Computed values

| crystal | space group | system | method | remark | result | experimental value |
|---|---|---|---|---|---|---|
| Cu3Dy2CsS5 | Cmc21, no. 36 | - | DFT (r2SCAN) | 4f levels left out | theoretical Eg 1.69 eV | - |
| Rh4Hf3 | R-3, no. 148 | - | DFT (r2SCAN) | - | flat-surface solar absorptance 45 %; plasmonic FOM (−Re ε/Im ε) at 633 nm 0.00; R at 633 nm 52 %; daylight transmittance at a film thickness of 10 nm 27 %; polarization contrast in reflectance at 633 nm 1 points; median-to-maximum ratio of the plasma frequencies along the three principal axes 0.94 | - |
| Pd3TlInSe2 | R-3m | - | DFT-PBEsol | - | Allen–Dynes logarithmic average frequency 7.8 meV; clean-limit London penetration depth 79 nm; ξ_clean 1743 nm; twice the first moment of the Eliashberg function α²F(ω) 61 meV² | - |
| RbNaTe | Pnma | - | DD-r²SCANH with spin-orbit coupling | - | theoretical Eg 3.84 eV | - |
| ZrBr4 | P21/c | - | r²SCAN+rVV10 | - | theoretical density 4.41 g cm⁻³; E_compound − E_competing phases 78 meV atom⁻¹; atomization energy per atom 3.89 eV per atom | ZrBr4 (Pa-3): density = 3.98 g/cm³, cohesive energy = 3.75 eV per atom (heats of formation) |
| Pb3MgLi2 | Cmmm, no. 65 | - | DFT (r2SCAN) | - | magnetization M 0.00 μ_B/atom | - |
| NbBe7O9F | P2, no. 3 | - | DFT (LDA) | - | volume 7.8 Å³/atom | - |
| Heusler InCu2Lu | - | - | linear response in r²SCAN | - | EPC constant λ 0.32 | - |
| alpha-B2O3 | P3121 | - | DFT (r2SCAN) | - | formation energy -2.54 eV per atom | formation enthalpy = -1272.8 kJ/mol (hexagonal, 298 K) |
| CuAgLi2Te2 | Pmc21, no. 26 | - | hybrid DFT (HSE06) | - | theoretical Eg 1.57 eV | - |
| PbCs2GeCl6 | Pc, no. 7 | - | hybrid DFT (HSE06) | - | theoretical Eg 2.71 eV | - |
| NaRb2P | Cmcm, no. 63 | element: Na | PBEsol, harmonic | - | PBEsol frequency of the lowest zone-center optical mode (imaginary shown as negative) 48 cm⁻¹; PBEsol wavenumber of the highest mode at q = 0 with no LO-TO correction 281 cm⁻¹; PBEsol frequency of the softest cell-doubling mode (negative values denote imaginary modes) 25 cm⁻¹; PBEsol frequency of the most unstable phonon mode (negative, or 0 if no mode is unstable) 0 cm⁻¹; highest phonon frequency calculated with PBEsol 288 cm⁻¹; average phonon wavenumber in GGA-PBEsol 101 cm⁻¹ | - |
| CuLi3S2 | P-4m2, no. 115 | temperature: 300, doping: 19 | DFT (r2SCAN) | - | hole Fermi-surface complexity factor (carrier density 10¹⁹ cm⁻³, T = 300 K) 2.4; maximum p-type power factor at room temperature (τ = 10 fs) 14.2 μW/(cm K²); best-axis power factor S²σ at optimal hole doping at room temperature for a relaxation time of 10 fs 16.7 μW/(cm K²); p-type power factor anisotropy at room temperature (best-axis peak over worst-axis value at the same doping) 1.8 | - |
| NaHgBi | F-43m | - | DFT-PBEsol | - | resistivity ρ at 300 K 19.2 μΩ-cm | - |
| BaTiO3 | P4/mbm | - | DFT (r2SCAN) | - | volume 13.0 Å³/atom | BaTiO3 (R3m): volume = 12.85 Å³/atom (diffraction) |
| GaAlGeO5 | C2/m | - | hybrid DFT (HSE06) | - | formation energy -2.22 eV per atom | - |
| MgCd2P2 | P-3m1 | - | DFT (r2SCAN) | - | electron DOS mass 0.81 m₀; m*e along the lightest axis 0.23 m₀; m*e along the heaviest axis 0.23 m₀; interband spacing to the next-higher band at the electron band edge 1.62 eV; density of states effective mass of holes mdh 1.61 m₀; hole effective mass in the lightest direction 0.29 m₀ | - |
| LuBaLiS3 | Cmcm, no. 63 | - | HSE06+D3 | - | theoretical Eg 2.58 eV | - |
| La2CaO3Te | C2/m, no. 12 | - | DFT (r2SCAN) | - | electron effective mass 1.94 m₀ | - |
| AgSb5Te4 | R-3m, no. 166 | - | r²SCAN+rVV10 | - | volume 29.2 Å³/atom | - |
| Ca3SrBr4F4 | P4mm, no. 99 | - | vdW-DF3-opt2 | - | volume 20.0 Å³/atom | - |
| IrTe6I3 | R-3c, no. 167 | - | G₀W₀@r²SCAN (with r²SCAN's spin-orbit coupling added) | - | theoretical direct QP gap (G₀W₀+SOC) 1.19 eV; theoretical Eg,dir − Eg (G0W0+SOC) 0.00 eV | - |
| strontium chlorite | C2/m, no. 12 | - | hybrid DFT (HSE06) | - | theoretical minimum vertical gap between the valence and conduction bands 4.51 eV | - |
| AlTi2O | P63/mmc, no. 194 | - | DFT (r2SCAN) | - | magnetization M 0.00 μ_B/atom | - |